| Formula | Symmetry | Case | Method | Result | experiment |
|---|---|---|---|---|---|
| AgGaGeSe4 | I-4 | +2.4% strain along the [100] axis, no transverse cell relaxation | DFT-PBEsol | calculated direct gap Eg,dir 1.009 eV | unstrained Ag0.5Ga0.5Ge0.5Se2 (alloy, I-42d): band gap = 2.01 eV (UV-Vis diffuse reflectance) |
| SrGeSSe | P4/mmm | - | TASK | hole conductivity effective mass (directional harmonic mean) 0.123 mₑ | - |
| Y2Zr2ZnCd3 | I4mm | - | DFT-PBEsol | DOS near EF (about ±0.4 eV) 0.888 states/eV per atom; GH 28.73 GPa; modulus of elasticity (Hill average) 77.25 GPa; highest zone-center phonon frequency of the computed cell 187.6 cm^-1; E_mix (ref. YZrZn2 and YZrCd2, both P4/mmm) 14.74 meV per atom; polycrystalline Poisson's ratio ν (Hill average) 0.344 | - |
| AuGaS2 | I-42d | - | DFT-r2SCAN | lowest Γ-point phonon frequency excluding acoustic modes (imaginary reported as negative) -48.26 cm^-1 | - |